Calculated properties

| compound | symmetry | system | functional | remark | result | lab value |
|---|---|---|---|---|---|---|
| HfZrGeSiO<sub>8</sub> | I-4 | - | AM05 | - | volume 10.1 Å³ per atom | - |
| Al<sub>3</sub>NAs<sub>2</sub> (100) | I-4m2 | 7.5 Å thin film | DFT (PBE) | - | mean distance to the nearest neighbour 2.165 Å; distance between the film's outermost nuclei 6.427 Å; shortest distance between two atoms 1.876 Å | - |
| PtGa | P213 | (001) surface, 5.0 Å film | MACE-MPA-0 (machine-learned potential) | - | surface energy 0.85 J/m² | - |
| Rh3Bi2S2 | C2/m | Sn substituting for Bi (site 1 of 2), 12.5% Sn | DFT (PBEsol) | - | density of states within about 0.4 eV of the Fermi level 0.496 states/eV per atom | - |
| C40 tungsten disilicide (0001) | - | 11.1 Å thin film | DFT (PBE) | - | work function 4.36 eV | WSi2 (I4/mmm): work function = 4.62 eV |
| zinc-blende indium(III) nitride (110) | - | 8.8 Å thin film | r²SCAN+D3(BJ) | - | ionization potential 5.36 eV | - |
| HfSn<sub>2</sub>S<sub>5</sub>Se | P3m1 | Cl-for-Se substitution, site fraction 1/4 | optB86b-vdW | doubtful: it includes the strain energy of another functional's geometry | substitution energy -0.87 eV | - |
| In<sub>2</sub>S<sub>3</sub> (indium sulphide) | R-3m | two-dimensional crystal, 1L | PBE+D3(BJ) | - | electron affinity 5.77 eV | - |
| Zr<sub>2</sub>Ti<sub>2</sub>Te<sub>3</sub>Se<sub>5</sub> | - | two-dimensional crystal | DFT (PBE) | - | energy of mixing from ZrTiSe4 and ZrTiTe4 as such sheets 4.258 meV/atom | - |
| Y2ScInN4 | I4/mmm | - | DFT (PBE) | - | lattice constant a 4.768 Å; lattice constant c 9.589 Å; density 5.997 g/cm³; mean distance to the nearest neighbour 2.331 Å; shortest distance between two atoms 2.240 Å | - |
| La6In8ICl | I4/m | - | r²SCAN+D4 | doubtful: it includes the strain energy of another functional's geometry | energy of mixing from La3In4Cl and La3In4I in the I4/mcm structure -7.866 meV/atom | - |
| Co<sub>3</sub>Ag | Pmmn | - | DFT (PBE) | - | net magnetic moment 1.27 μB per atom | - |
| Mn3ZnCo2Ga2N2 | Fmmm | - | DFT (PBEsol) | doubtful: it includes the strain energy of another functional's geometry | formation energy -0.12 eV per atom | - |
| B1 yttrium mononitride | - | - | DFT (PBE) | - | volume 14.7 Å³ per atom | volume = 14.65 Å³/atom (diffraction) |
| H2CdO2 | P-3m1 | sheet, 3 layers | PBE+D3(BJ) | doubtful | hole mass (harmonic mean over directions) 1.101 m_e | - |
| ZnSnN<sub>2</sub> (zinc tin nitride) | R3m | neutral Zn-site vacancy, supercell size: 28 atoms, reference: pure elements | DFT (PBEsol) | - | formation energy 4.51 eV | - |
| ZrTiSi<sub>2</sub> (100) | Pmn2<sub>1</sub> | 3.7 Å thin film | DFT (PBE) | - | density of states within about 0.2 eV of the Fermi level 0.723 states/eV per atom | - |
| B31 nickel monosilicide | - | - | SevenNet-l3i5 (machine-learned potential) | - | formation energy -0.52 eV per atom | formation enthalpy = -86.3 kJ/mol |
| InGaSeTe | Cm | - | HSE06@PBE | - | theoretical smallest direct gap 0.836 eV | - |
| AlGaMgO<sub>4</sub> | R3m | - | DFT (PBEsol) | - | theoretical widest gap near the Fermi level 2.928 eV; theoretical gap between filled and empty levels 2.928 eV | - |
| ilmenite-type magnesium metagermanate | - | - | PBE+D3 | doubtful | hole mass (harmonic mean over directions) 2.030 m_e | - |
| LiMg2Sn | Cm | (010) surface, 10.0 Å film | DFT (PBE) | - | density of states within about 0.2 eV of the Fermi level 0.359 states/eV per atom | - |
| TiFeS2 | P-3m1 | (10-10) surface, 8.7 Å film | vdW-DF2 | doubtful | work function 4.79 eV | - |
| face-centered cubic elemental silver (001) | - | 8.3 Å thin film | DFT (PBEsol) | - | density of states within about 0.2 eV of the Fermi level 0.279 states/eV per atom | - |